Simulation summary

We ran evGW0@r2SCAN on Sr2Ta2O7 (strontium pyrotantalate) [Cmcm] (shear strain of +3.38% between the [100] and [001] directions) and found that its calculated band gap Eg is 4.99 eV. In the lab, unstrained Sr2Ta2O7 (Cmcm) shows a band gap of 4.6 eV.
We ran HSE12s on Ga5Al2As4Sb3 [R3m] and found that its calculated band gap Eg is 0.35 eV.
When PbTi2SnO6 [Amm2] is calculated with mBEEF, the E_form is -2.51 eV per atom.
When TiGeO4 [I41/a] is calculated with r²SCAN, the one-third of the trace of the high-frequency dielectric tensor is 5.913, the direction-averaged n(0) is 2.432 and the optical anisotropy Δn (ne − no) is -0.115.
We ran r²SCAN on LuScN2 [Cmmm] and found that its cell volume per atom is 12.4 Å^3/atom.
When Lu2RuNi3 [R-3m] (ε_biax = -3.6% in the (10-10) plane) is calculated with r²SCAN, the cell length c is 12.22 Å, the D_calc is 11.98 g/cm³, the average distance from each atom to its closest neighbor is 2.574 Å, the smallest first-neighbour distance of ruthenium is 2.486 Å, the maximum distance from Ru to its first-shell neighbors is 2.502 Å and the strain perpendicular to the (10-10) plane is 3.931 %.
When Sr3CaSb4N4 [Cm] is calculated with r²SCAN, the E_form is -0.63 eV per atom.
When Al3B2P3As2 [R3m] is calculated with MACE-MPA-0 (machine-learned potential), the bulk elastic modulus is 98 GPa.
When β-silver cadmium iodide [I-42m] (+2.4% biaxial strain parallel to (100), zero out-of-plane strain) is calculated with HSE, the lowest q = 0 optical phonon frequency ν_opt (minus sign if imaginary) is 28.60 cm^-1.
We ran HSE on Ta2CoAl3 [R-3m] (pressure: 10 GPa) and found that its DOS within ~0.2 eV of EF is 0.482 states/eV per atom.
When Pd6FeCoAg4 [I4/mmm] is calculated with GAM (remark: not the ground state), the net magnetization is 0.53 μ_B/atom.
When Ti3MoRh2 [P4/mmm] is calculated with PET-OMat-S (machine-learned potential), the E_form is -0.60 eV per atom.
When HfZrN2O [I4mm] is calculated with DD-r2SCANH, the calculated band gap Eg is 3.39 eV.
We ran HSE on SiZrCN [R3m] (at the lattice parameters of AlZrCN) and found that its calculated band gap Eg is 0.00 eV.
We ran HSE on La2NiPdMn2Ge4 [C222] and found that its net magnetization is 0.88 μ_B/atom.
When AlN (aluminum nitride) (shear strain of +0.75% between the [0001] and [1-100] directions) is calculated with GGA-PBEsol, the strain energy Es is 0.203 meV/atom and the shearing stress (τ) is 0.837 GPa.